We ran LAK on an atomically thin sheet of PbSSeSn (remark: doubtful) and found that its ionization potential is 3.45 eV.
When cubic Ba₂O₆RuTi [No. 225] (initialized in the I4/m phase) is calculated with r2SCAN (remark: doubtful: it includes the strain energy of another functional's geometry), the formation energy is -2.73 eV per atom.
When rhombohedral C₅Ti₈ [No. 166] (uniaxially strained by +1.5% along [0001]) is calculated with GFN1-xTB (tight binding), the volume is 11.9 Å³ per atom.
We ran PBE+D3(BJ) on trigonal ordered GaTe₀.₂₅Se₀.₇₅ [No. 156] (uniaxially strained by +1.5% along [11̄00]) and found that its lattice constant a is 3.900 Å, its lattice constant c is 15.97 Å, its density is 5.124 g/cm³, its mean distance to the nearest neighbour is 2.494 Å, its shortest distance from Se to its first shell of neighbours is 2.507 Å and its longest distance from Se to its first shell of neighbours is 2.522 Å.
When monoclinic ordered SnS₁.₂₅Se₀.₇₅ [No. 8] (uniaxial [010] strain of +3%, laterally clamped) is calculated with PBE+D3(BJ), the mean electron effective mass is 0.36 electron masses.
When a sheet of MoS2 (+2% biaxial strain in its plane) is calculated with PBE, the ionization potential is 5.79 eV.
When thenardite (disodium sulfate) (uniaxially strained by +1% along [100]) is calculated with PET-MAD-S 1.6 (machine-learned potential), the volume is 12.5 Å³ per atom. Experiment gives unstrained Na2SO4 (Fddd) a volume of 12.67 Å³/atom (diffraction).
We ran PBE on orthorhombic Hf₂LaZr [No. 25] and found that its bulk modulus is 65 GPa.
We ran PBE on orthorhombic Ag₆SiZn [No. 25] ((001) biaxial strain, ε = +2.25%) and found that its density of states within about 0.2 eV of the Fermi level is 0.258 states/eV per atom, its energy relative to the unstrained cell is 7.127 meV/atom and its mean in-plane stress, positive in tension is 2.815 GPa.
We ran PBEsol on orthorhombic Ge₂NbSi₂Ti₃ [No. 47] (under +0.75% shear between [001] and [010]) and found that its density of states within about 0.2 eV of the Fermi level is 0.612 states/eV per atom, its energy relative to the unstrained cell is 0.025 meV/atom and its shear stress is 0.056 GPa.
We ran HSE06@PBE on rhombohedral Al₂BaO₆Zr [No. 155] and found that its theoretical band gap is 5.02 eV.
We ran PBE on orthorhombic O₆Si₂Ti [No. 21] and found that its mean electron effective mass is 3.22 electron masses.